{"formula": "MoO2Te", "sg": "P-1", "xc": "hybrid DFT (HSE06)", "computed band-gap energy [eV]": 0.00}
{"formula": "ErTl2Br5", "sg": "C2/c", "xc": "r2SCAN+rVV10", "remark": "4f levels left out", "energy above the convex hull [meV per atom]": 9, "density [g/cm3]": 6.13, "SOC-corrected formation energy [eV atom⁻¹]": -1.498}
{"formula": "ZrMg2Sc3", "sg": "P4/mmm", "xc": "DFT (r2SCAN)", "magnitude of the Zr quadrupole coupling constant [MHz]": 14.3, "highest nuclear quadrupole resonance frequency of zirconium [MHz]": 4.30}
{"formula": "C14H4S12", "sg": "P-1", "lab value": "volume = 15.67 Å³/atom (292 K, diffraction)", "xc": "r2SCAN+rVV10", "volume per atom [Å³ per atom]": 15.0}
{"formula": "Al6Cu5Pd", "sg": "Cmmm", "xc": "DFT (r2SCAN)", "computed band-gap energy [eV]": 0.00}
{"formula": "Cs2TcBr4Cl2", "sg": "C2/m", "xc": "r2SCAN+rVV10", "effective hole mass along the crystallographic c axis [mₑ]": 4.2, "effective hole mass parallel to a [mₑ]": 4.8, "m*h,b [mₑ]": 7.9}
{"formula": "Pt3Sc5", "sg": "P6_3/mcm", "xc": "DFT (r2SCAN)", "volume-normalised absorption cross-section of a small spherical particle in water over 400–700 nm [μm²/μm³]": 20, "volume-normalised absorption cross-section of a small spherical particle in water over 700–1350 nm [μm²/μm³]": 4.7}
{"formula": "CrMgSc2C", "sg": "P4/mmm", "xc": "DFT (r2SCAN)", "volume-normalised absorption cross-section of a small spherical particle in water over 400–700 nm [μm²/μm³]": 17, "volume-normalised absorption cross-section of a small spherical particle in water over 700–1350 nm [μm²/μm³]": 5.1}
{"formula": "TlAuUS3", "sg": "Cmcm", "xc": "r2SCAN+rVV10", "splitting between the top valence band and the next same-spin band [eV]": 0.00}
{"formula": "C4H6Ag2Mo4N6O13", "sg": "P-1", "xc": "r2SCAN+rVV10", "effective mass of electrons [mₑ]": 31.00}
{"formula": "Ca2Eu2BiAsO", "sg": "I4mm", "xc": "r2SCAN+rVV10", "magnetic polarization J [T]": 0.91, "spin polarisation at the Fermi level [%]": 100}
{"formula": "RhFeAs6", "sg": "C2/m", "xc": "DFT (r2SCAN)", "N(EF) [per eV per atom]": 0.050}